Within PBEsol, PtNi₃Al₄ in P4/mmm is found to have an atomic volume of 12.4 Å^3/atom. Ta₂N in I4₁/amd was studied in SevenNet-l3i5 (machine-learned potential), where its atomic volume equals 13.6 Å^3/atom. Cu2BiS3 in P21/c was studied in PBEsol, where its atomic volume equals 20.9 Å^3/atom. Within PBE, Si₅C₃Ge₂ in Imm2 (+2% uniaxial strain along [001]) is found to have an atomic volume of 13.8 Å^3/atom. Within WC, LaYAl₂O₆ in Imm2 is found to have an atomic volume of 10.6 Å^3/atom. hexagonal Fe₃Sn was studied in PET-OMat-S (machine-learned potential), where its atomic volume equals 13.9 Å^3/atom. In experiments on it, the volume is 13.98 Å³/atom (diffraction). Within PBEsol, LuAl₃C₃ in P6₃/mmc is found to have an atomic volume of 12.0 Å^3/atom. MgCu2-type LaAl₂ was studied in PW91, where its atomic volume equals 22.7 Å^3/atom. Within PET-OMAD-S (machine-learned potential), Hf₄SiC in Imma is found to have an atomic volume of 18.7 Å^3/atom. Within PBE, Tb₂Hf₂Co₄Ge₇ in I4/mmm is found to have an atomic volume of 16.1 Å^3/atom. WSiC₂ in P6₃mc was studied in PBE, where its atomic volume equals 11.8 Å^3/atom. Within PET-OMat-S (machine-learned potential), MgZnO₂ in P3m1 (+1.5% uniaxial strain along [0001]) is found to have an atomic volume of 12.4 Å^3/atom. Sr₅Sb₃O₁₂ in P-1 (+0.8% uniaxial strain along [010]) was studied in PBE, where its atomic volume equals 14.9 Å^3/atom. InBAsSb in P3m1 was studied in PET-MAD-S 1.6 (machine-learned potential), where its atomic volume equals 23.0 Å^3/atom. Within PET-OMat-S (machine-learned potential), CoPt₂NiAl₄ in I4mm (-2% biaxial strain in the (001) plane) is found to have an atomic volume of 13.3 Å^3/atom. Within PBE, Pr3MnSi2 in Pnma is found to have an atomic volume of 25.3 Å^3/atom.